DFT results

Experimentally, Li2SrTa2O7 (I4/mmm) has a volume of 11.83 Å³/atom (diffraction).
Task: estimate the DFT (r2SCAN) result for Li2SrTa2O7 [I4/mmm].
Answer: volume 12 Å³/atom

Task: estimate the PET-OMat-S (machine-learned potential) result for rhombohedral ordered GeS0.5Se0.5 [#166].
Answer: volume 21 Å³/atom

Q: What does MACE-MPA-0 (machine-learned potential) give for monoclinic NbHf3O8 [#10] (uniaxial strain ∥ [010]: +1%)?
A: The volume is 13 Å³/atom.

Q: What does MACE-MPA-0+D3(BJ) (machine-learned potential) give for YGaN2 [I41/amd]?
A: The volume is 12 Å³/atom.

Task: estimate the DFT-PBE result for Mg2HgSeTe2 [I-4m2] (+1.2% biaxial strain in the (001) plane).
Answer: volume 33 Å³/atom

As measured, unstrained PtSn (P63/mmc) has a volume of 19.91 Å³/atom (diffraction).
Task: estimate the DFT-PBEsol result for NiAs-type PtSn (uniaxial strain ∥ [11-20]: -2%).
Answer: volume 20 Å³/atom

Task: estimate the DFT-PBE result for orthorhombic PdCuAuSn [#25] (-3.6% equibiaxial strain in (100)).
Answer: volume 16 Å³/atom

Q: What does DFT-PBEsol give for monoclinic ordered Hf0.5Ti0.5IrSi2 [#6]?
A: The volume is 15 Å³/atom.

Q: What does DFT-PBEsol give for monoclinic RhCo7 [#12] (uniaxial strain ∥ [001]: -2%)?
A: The volume is 11 Å³/atom.

Q: What does GFN1-xTB (tight binding) give for Ge3Si2C [Imm2] (+3% uniaxial strain along [001])?
A: The volume is 19 Å³/atom.

In experiments on NbN (P63/mmc), the volume is 10.55 Å³/atom (diffraction).
Q: What does DFT-PBEsol give for anti-NiAs-type niobium nitride?
A: The volume is 10 Å³/atom.

Task: estimate the rigid-ion Morse (force field) result for trigonal ordered Sn0.5Si0.5O2 [#164].
Answer: volume 22 Å³/atom

Task: estimate the DFT-PBEsol result for monoclinic Fe7Co5Ni2 [#10] (uniaxial strain ∥ [001]: -1%).
Answer: volume 11 Å³/atom

Q: What does DFT (r2SCAN) give for tetragonal InGeSbTe4 [#119] (at a pressure of 2 GPa)?
A: The volume is 30 Å³/atom.

Task: estimate the CHGNet 0.3.0 (machine-learned potential) result for rhombohedral ScGaBi2O6 [#146] (uniaxial strain ∥ [11-20]: +1.6%).
Answer: volume 13 Å³/atom

Task: estimate the DFT-PBEsol result for cubic KCdCl3 (potassium cadmium trichloride) [#221].
Answer: volume 27 Å³/atom